- chalcopyrite AgGaSe₂, +2.4% uniaxial strain along [110]: HSE (remark: without LO-TO splitting) highest optical phonon frequency at Γ 243 cm^-1 [lab value: unstrained AgGaSe2 (I-42d): highest zone-centre phonon 252 cm⁻¹ (by infrared spectroscopy)]
- SrPt₃In₂ [P6/mmm]: HSE (remark: without LO-TO splitting) highest optical phonon frequency at Γ 211 cm^-1
- scheelite-type SrMoO₄, +0.75% biaxial strain in the (001) plane: GGA-PBEsol (remark: without LO-TO splitting) highest optical phonon frequency at Γ 884 cm^-1 [lab value: unstrained SrMoO4 (I41/a): highest zone-centre phonon 886 cm⁻¹ (powder, FT-Raman)]
- Nb4AsP3 [Pmm2], -1.5% biaxial strain in the (001) plane: PET-MAD-S 1.6 (machine-learned potential) (remark: without LO-TO splitting) highest optical phonon frequency at Γ 370 cm^-1
- Cu₂CdPbS₂Te₂ [Fmm2], at 2 GPa: GGA-PBEsol (remark: without LO-TO splitting) highest optical phonon frequency at Γ 286 cm^-1
- Hg₂Cd₂SeTe₃ [Fmm2]: PET-OMAD-S (machine-learned potential) (remark: without LO-TO splitting) highest optical phonon frequency at Γ 173 cm^-1
- Sc2CF2 [R-3m], +1.5% biaxial strain in the (0001) plane: r2SCAN+D3(BJ) (remark: without LO-TO splitting) highest optical phonon frequency at Γ 666 cm^-1
- MgO [P6₃mc]: GGA-PBEsol (remark: without LO-TO splitting) highest optical phonon frequency at Γ 681 cm^-1 [lab value: MgO (rocksalt, Fm-3m): highest zone-centre phonon 396 cm⁻¹ (single crystal, 300 K, infrared spectroscopic ellipsometry)]
- Zr₃S₅Se [Cm]: r2SCAN+D3(BJ) (remark: without LO-TO splitting) highest optical phonon frequency at Γ 333 cm^-1
- BSi₂P [I-42d]: PET-OMAD-S (machine-learned potential) (remark: without LO-TO splitting) highest optical phonon frequency at Γ 765 cm^-1
- Pt₇Sb [Fm-3m]: r²SCAN (remark: without LO-TO splitting) highest optical phonon frequency at Γ 182 cm^-1
- ordered Cs₁.₅Li₁.₅Sb [R-3m]: r2SCAN+D3(BJ)-ATM (remark: without LO-TO splitting) highest optical phonon frequency at Γ 461 cm^-1
- Mg2HgZnTe4 [Pmm2]: PET-OMAD-S (machine-learned potential) (remark: without LO-TO splitting) highest optical phonon frequency at Γ 258 cm^-1
- Cu2Sb-type MnAlGe [P4/nmm], +2% biaxial strain in the (110) plane: MACE-MPA-0 (machine-learned potential) (remark: without LO-TO splitting) highest optical phonon frequency at Γ 275 cm^-1
- TaTi₅Rh₂ [P-4m2]: MACE-MPA-0 (machine-learned potential) (remark: without LO-TO splitting) highest optical phonon frequency at Γ 267 cm^-1
- MgRhPtAu [Pmmm]: PET-MAD-S 1.6 (machine-learned potential) (remark: without LO-TO splitting) highest optical phonon frequency at Γ 274 cm^-1
- CaAu2In [P4/mmm]: vdW-DF-cx (remark: without LO-TO splitting) highest optical phonon frequency at Γ 204 cm^-1
- TiCo₂Ge [Fm-3m], +2% biaxial strain in the (110) plane, other dimensions held: PET-OMat-S (machine-learned potential) (remark: without LO-TO splitting) highest optical phonon frequency at Γ 236 cm^-1
- orthorhombic MgSiN₂, +2.4% uniaxial strain along [100], other dimensions held: GGA-PBEsol (remark: without LO-TO splitting) highest optical phonon frequency at Γ 932 cm^-1 [lab value: unstrained MgSiN2 (wurtzite-derived orthorhombic, Pna21): highest zone-centre phonon 1026 cm⁻¹ (powder, Raman)]
- PtAg₅ [P-6m2]: GGA-PBEsol (remark: without LO-TO splitting) highest optical phonon frequency at Γ 183 cm^-1
- Cd₂La₃In [P4/mmm]: GGA-PBEsol (remark: without LO-TO splitting) highest optical phonon frequency at Γ 105 cm^-1
- Ca2AsPS6 [R3]: HSE06+D3 (remark: without LO-TO splitting) highest optical phonon frequency at Γ 586 cm^-1
- CaS₃ [Aea2], -0.75% biaxial strain in the (001) plane: GAM (remark: without LO-TO splitting) highest optical phonon frequency at Γ 541 cm^-1
- Ba₂CdH₆ [Fm-3m]: DFT-LDA (remark: without LO-TO splitting) highest optical phonon frequency at Γ 1200 cm^-1